Computed values

| formula | space group | system | theory | calculated min. direct gap [eV] | lab value |
|---|---|---|---|---|---|
| TiSiO₄ | P2, No. 3 | - | HSE06 | 5.297 | - |
| Sb₄GaVO₁₀ | Cm, No. 8 | - | mBJ | 2.401 | - |
| Rb2GeSe3 | C2/m | +3% biaxial strain in the (001) plane, other dimensions held | PBE0@PBE | 3.303 | - |
| 21R-SiC | R3m | -0.8% biaxial strain in the (10-10) plane | GFN1-xTB (tight binding) | 2.954 | unstrained SiC (cubic, F-43m): smallest direct gap 6.0 eV (300 K) |
| cubic SrHfO3 | Pm-3m | +1.6% uniaxial strain along [110], other dimensions held | HSE06@PBE | 5.766 | SrHfO3 (Pnma): band gap 6.1 eV (film, spectroscopic ellipsometry) |
| LaLuAl2O6 | I-42m | +2.4% biaxial strain in the (100) plane | HSE06 | 5.153 | - |
| ordered SnS₁.₇₅Se₀.₂₅ | R3m, No. 160 | under uniaxial strain of +0.75% in the [11̄00] direction | PBE0@PBE | 2.443 | - |
| Cd₂ZnSe₃ | P3m1, No. 156 | - | HSE06@PBE | 1.488 | Cd2ZnSe3 (alloy, P63mc): band gap 1.99 eV (295 K, photoluminescence) |
| TiSi₂O₆ | C2, No. 5 | - | GW (G0W0@PBE) | 7.349 | - |
| MgIr₂O₄ | Fd3̄m, No. 227 | +3% (001) biaxial strain, out-of-plane dimension fixed | HSE06@PBE | 2.503 | - |
| Sr2InVO6 | Fm-3m | - | PBE0 | 3.924 | - |
| ordered Mg₀.₂₅Cd₀.₅Zn₀.₂₅Se | Cm, No. 8 | lattice fixed to that of MgCd₂ZnS₄ | PBE+D3(BJ) | 1.339 | - |
| ordered SnS₀.₃₇₅Se₀.₃₇₅Te₀.₂₅ | Pm, No. 6 | under uniaxial strain of -3% in the [100] direction | rev-vdW-DF2 | 0.415 | - |
| Zn₂PBr | - | isolated sheet, uniaxial ε = -0.75% along the shortest lattice translation | PBEsol+D3 | 0.522 | - |
| BiSbS₃ | Cm, No. 8 | - | HSE06 | 1.242 | - |
| NaBiS₂ | I4₁/amd, No. 141 | +1% (001) biaxial strain | r2SCAN | 1.180 | NaBiS2 (alloy, Fm-3m): band gap 1.4 eV (nanostructure, optical absorption) |